First-principles data

Q: What does r2SCAN+rVV10 give for tetragonal SrB4 in P4/mbm (spin polarization neglected)?
A: The formation energy is -0.40 eV per atom.

Task: estimate the r2SCANh result for orthorhombic BaZn2O3 in Immm.
Answer: formation energy -2.05 eV per atom

Task: estimate the r2SCAN result for Mg2C in Fm-3m.
Answer: formation energy 0.15 eV per atom

Task: estimate the r2SCAN result for Hf36C in P-3m1 (no spin).
Answer: formation energy -0.06 eV per atom

Q: What does r2SCANh give for monoclinic PbHg8Zn7O16 in C2/m?
A: The formation energy is -0.91 eV per atom.

Task: estimate the HSE06 result for triclinic Mn16PtCr7O32 in P-1.
Answer: formation energy -2.02 eV per atom

Task: estimate the r2SCAN result for monoclinic Ga3AlN4 in Pm.
Answer: formation energy -0.89 eV per atom

Task: estimate the r2SCAN result for La2NiO4 in P42/ncm.
Answer: formation energy -2.97 eV per atom

Task: estimate the r2SCAN result for tetragonal PrIr2Zn4 in P4_2/mnm.
Answer: formation energy -0.44 eV per atom

Task: estimate the HSE06 result for tetragonal BaAg2O2 in I4_1/amd.
Answer: formation energy -1.13 eV per atom

Task: estimate the r2SCAN result for orthorhombic AgTaWO6 in Ima2.
Answer: formation energy -2.24 eV per atom

Q: What does r2SCAN+rVV10 give for rhombohedral BaSn2P2 in R-3m?
A: The formation energy is -0.53 eV per atom.

Task: estimate the r2SCAN result for ZrCoZn in Cmcm.
Answer: formation energy -0.29 eV per atom

Task: estimate the r2SCAN result for orthorhombic BaTm2Se4 in Pnma.
Answer: formation energy -2.30 eV per atom

Task: estimate the r2SCAN+rVV10 result for Y3N2 in C2/m.
Answer: formation energy -1.58 eV per atom

Task: estimate the r2SCAN+D4 result for Bi7AlGe8Te20 in P3m1 (no spin).
Answer: formation energy -0.16 eV per atom

Q: What does r2SCAN give for zircon-type HoVO4?
A: The formation energy is -3.32 eV per atom.

Task: estimate the r2SCAN result for orthorhombic Mg2ZnO3 in Immm.
Answer: formation energy -2.50 eV per atom

Q: What does r2SCAN give for tetragonal LiCuO in I4/mmm?
A: The formation energy is -1.31 eV per atom.
Experimentally, it has a formation enthalpy of -391.9 kJ/mol, or -1.354 eV/atom (powder, 298 K, oxide melt drop solution calorimetry).

Q: What does r2SCAN give for orthorhombic HgZn3O4 in Pmn2_1?
A: The formation energy is -1.27 eV per atom.

Task: estimate the r2SCAN+rVV10 result for hexagonal TiSe in P-6m2.
Answer: formation energy -1.32 eV per atom
Measurements on TiSe (phase not stated) find a formation enthalpy of -1.15 eV/atom (298.15 K, provisional value, uncertainty 42 kJ/mol, phase homogeneity range uncertain, calorimetry).

Task: estimate the r2SCAN result for pyrochlore Y2V2O7.
Answer: formation energy -3.25 eV per atom

Task: estimate the r2SCAN0 result for tetragonal Ba23Sr8LaO32 in P4/mmm.
Answer: formation energy -2.78 eV per atom

Task: estimate the r2SCAN+rVV10 result for cubic In3GaP4 in P-43m.
Answer: formation energy -0.37 eV per atom

Task: estimate the r2SCAN+rVV10 result for KInSb in P63/mmc (no spin).
Answer: formation energy -0.33 eV per atom

Q: What does r2SCAN give for tetragonal MnPt3 in I4/mmm?
A: The formation energy is -0.44 eV per atom.

Task: estimate the r2SCAN result for tetragonal La2Ni4CuGe3 in P-4m2.
Answer: formation energy -0.59 eV per atom

Task: estimate the r2SCAN+rVV10 result for rhombohedral InSiTe3 in R-3.
Answer: formation energy -0.29 eV per atom

Task: estimate the PBEsol result for CdGaSbTe in R3m.
Answer: formation energy -0.22 eV per atom

Task: estimate the r2SCAN result for orthorhombic TaMo5 in Cmmm.
Answer: formation energy -0.09 eV per atom

Task: estimate the HSE06+D3 result for rhombohedral (SF6)(SeF6)7 in R-3.
Answer: formation energy -1.73 eV per atom

Q: What does r2SCANh give for tetragonal LuAg8Zn16Ga7S32 in I-42m?
A: The formation energy is -0.88 eV per atom.